Calculated properties

1. cubic Ba3GeTe4 (space group Pm-3m, #221): PBEsol (remark: without LO-TO splitting) ω_max(Γ) 126 cm-1
2. O'3-NaNiO2 (space group C2/m, #12): HSE06 max. atomic spin moment ms 0.908 Bohr magnetons [lab value: ordered moment = 1 μB (monoclinic Jahn-Teller distorted layered structure, powder, for Ni, neutron diffraction)]
3. rhombohedral ordered Sn0.75Si0.25O2 (space group R-3, #148): PBE formation energy from the elements -1.70 eV per atom
4. hexagonal TiSiC2 (space group P63mc, #186), uniaxial [0001] strain of +1.5%: GW (G₀W₀@PBE) calculated band gap 1.63 eV